First-principles data

With r2SCAN meta-GGA, we obtain for MgGe(SO4)3 (R3c, #161) an atomic volume of 13 Å³ per atom.
With r2SCAN meta-GGA, we obtain for ZrSnO4 (I-4m2) an atomic volume of 14 Å³ per atom.
Calculations on Sc3IrO7 (C222_1, #20) with r2SCAN meta-GGA yield an atomic volume of 11 Å³ per atom.
With r²SCAN+U, we obtain for high-temperature clinopyroxene LiCrSi2O6 an atomic volume of 10 Å³ per atom. Experimentally, it has a volume of 10.15 Å³/atom (335 K, diffraction).
With r²SCAN+rVV10, we obtain for demicheleite-(I) (BiSI) (Pnma) an atomic volume of 31 Å³ per atom. Experimentally, it has a volume of 29.62 Å³/atom (diffraction).
Calculations on Mn(NO3)2 (Pa-3, #205) with r²SCAN+U yield an atomic volume of 12 Å³ per atom. In experiments on it, the volume is 11.85 Å³/atom (diffraction).
Calculations on Ba2CaB6O12 (R-3c) with r2SCAN meta-GGA yield an atomic volume of 13 Å³ per atom. Experimentally, Ba2CaB6O12 (R-3) has a volume of 12.48 Å³/atom (diffraction).
With r2SCAN meta-GGA, we obtain for Na2Ba6Nb2O9(PO4)2 (P-3m1) an atomic volume of 15 Å³ per atom. Measurements on it find a volume of 14.69 Å³/atom (diffraction).
Calculations on Li2CeBr6 (P-31m, #162) with r²SCAN+rVV10 yield an atomic volume of 28 Å³ per atom.
With r2SCAN meta-GGA, we obtain for BaAl2(P2O7)2 (P-1, #2) an atomic volume of 13 Å³ per atom.
Calculations on SrIn2As2 (P6_3/mmc, #194) with r²SCAN+rVV10 yield an atomic volume of 28 Å³ per atom.
With r²SCAN+rVV10, we obtain for elpasolite Cs2NaInCl6 an atomic volume of 29 Å³ per atom.
Calculations on MgSiAsP (I2_12_12_1, #24) with r2SCAN meta-GGA yield an atomic volume of 22 Å³ per atom.
With r2SCAN meta-GGA, we obtain for NbSbO4 (Pnna, #52) an atomic volume of 14 Å³ per atom. In experiments on NbSbO4 (Pna21), the volume is 13.47 Å³/atom (diffraction).
Calculations on Pr2Br5 (P2_1/m, #11) with r²SCAN+rVV10 yield an atomic volume of 31 Å³ per atom.
Calculations on Li2CrF6 (P2_1/c, #14) with r²SCAN+U yield an atomic volume of 10 Å³ per atom. When Li2CrF6 (P21/c) is measured, the volume is 10.38 Å³/atom (diffraction).